First-principles data

compound, symmetry, functional, E_f [eV atom⁻¹], measured
RbCuZrSe3, "Cmcm, No. 63", PBEsol, -1.1, -
beta-AgI, P63mc, BEEF-vdW, -0.3, "formation enthalpy = -62 kJ/mol (at 298 K, from a thermochemical table)"
LuNi2B2C, "I4/mmm, No. 139", LAK, -0.4, -
K4Si23, "Pm-3n, No. 223", MS2, 0.0, -
calcite CaCO3, -, MS2, -2.3, "formation enthalpy = -1207 kJ/mol (marble (calcite), 298 K)"
PdPb2, "I4/mcm, No. 140", PBE+D3, -0.2, -
inverse Heusler Fe2CoSi, F-43m, RPBE, -0.3, -
YNiAl, "P-62m, No. 189", r²SCAN+rVV10, -0.6, -